Calculated properties

Ta2MoGe2Si4 (space group C2), at 12 GPa by PBEsol => average volume per atom 14 Å³ per atom
Pt7Cu (space group Fm-3m), 5 GPa by GFN1-xTB (tight binding) => average volume per atom 16 Å³ per atom [lab value: Pt7Cu (Fm-3m) at ambient pressure: volume = 14.77 Å³/atom (diffraction)]
Cs2K2HfS4 (space group C222) by HSE06 => average volume per atom 46 Å³ per atom
ε-Ni3N by HSE06 => average volume per atom 10 Å³ per atom
Ti2MoGe2Si4 (space group C222) by PET-OMAD-S (machine-learned potential) => average volume per atom 14 Å³ per atom
Cu4InGaAl2S8 (space group Amm2), -1% [100] uniaxial strain by r2SCAN => average volume per atom 19 Å³ per atom
Ta2O5 (space group C2/m), -1.5% equibiaxial strain in (010) by HSE06 => average volume per atom 18 Å³ per atom [lab value: unstrained Ta2O5 (Pmmm): volume = 12.73 Å³/atom (diffraction)]
In2ZrCl6 (space group P-31m), at 3 GPa by vdW-DF-cx => average volume per atom 26 Å³ per atom
A15 Fe by r²SCAN-L => average volume per atom 12 Å³ per atom [lab value: Fe (Im-3m): volume = 11.76 Å³/atom (298 K, diffraction)]
Ca2PtPdPb4 (space group Amm2) by PET-MAD-S 1.6 (machine-learned potential) (remark: doubtful: it relaxed to a cell whose proportions differ from the given one's by over 8%) => average volume per atom 25 Å³ per atom
CO2 (space group Pa-3) by HSE06+D3 (remark: doubtful: two programs disagree under rVV10) => average volume per atom 15 Å³ per atom [lab value: volume = 14.82 Å³/atom (150 K, diffraction)]
MgZr2Pt9 (space group P4/mmm), +2% equibiaxial strain in (110) by PET-MAD-S 1.6 (machine-learned potential) => average volume per atom 16 Å³ per atom
PbCd3SeTe3 (space group Pmm2), +0.5% biaxial strain in the (001) plane by r2SCAN => average volume per atom 37 Å³ per atom
C14H10N4O4 (space group P-1), -0.8% [100] uniaxial strain by r²SCAN+D3(BJ) => average volume per atom 10 Å³ per atom [lab value: unstrained C14H10N4O4 (P-1): volume = 10.53 Å³/atom (298 K, diffraction)]
Hf8V3CrIr4 (space group Pm-3m) by PBEsol => average volume per atom 17 Å³ per atom
1T-SiTe2, -3% [11-20] uniaxial strain by r²SCAN+D3(BJ) => average volume per atom 27 Å³ per atom
TaNiPt (space group C2/m), 4.5 GPa by r2SCAN => average volume per atom 14 Å³ per atom
PbFeC2O6 (space group R-3m) by SevenNet-l3i5 (machine-learned potential) => average volume per atom 12 Å³ per atom
CaVAsO6 (space group P312) by PET-MAD-S 1.6 (machine-learned potential) => average volume per atom 12 Å³ per atom
FeIr3 (space group Pm-3m) by r2SCAN => average volume per atom 14 Å³ per atom
Ti3RuZn2 (space group P4/mmm), +2% uniaxial strain along [001] by r2SCAN => average volume per atom 15 Å³ per atom
In2TeSe (space group P3m1) by r²SCAN+rVV10 => average volume per atom 33 Å³ per atom
AgAlSiTe4 (space group I-4), +1.6% [001] uniaxial strain by r2SCAN => average volume per atom 31 Å³ per atom
Mg3ZnTi2Si2O12 (space group P1) by PBEsol => average volume per atom 11 Å³ per atom
CsRbOsO4 (space group C2) by HSE06 => average volume per atom 28 Å³ per atom
Fe2RuAl3 (space group P4/mmm) by r2SCAN => average volume per atom 13 Å³ per atom
BaAu2GeS2Se2 (space group P21212) by HSE06 => average volume per atom 27 Å³ per atom
Cs2NiTeO6 (space group P-3m1) by HSE06 => average volume per atom 19 Å³ per atom
Cs2PdTe2 (space group Immm) by r2SCAN => average volume per atom 39 Å³ per atom
Mo2IrO6 (space group P-3m1), 5 GPa by CHGNet 0.3.0 (machine-learned potential) (remark: not the ground state) => average volume per atom 10 Å³ per atom
ZrMo3S6Te2 (space group P3m1) by rev-vdW-DF2 => average volume per atom 21 Å³ per atom
MnFeCo2Pt6 (space group P21/m) by r2SCAN (remark: not the ground state) => average volume per atom 14 Å³ per atom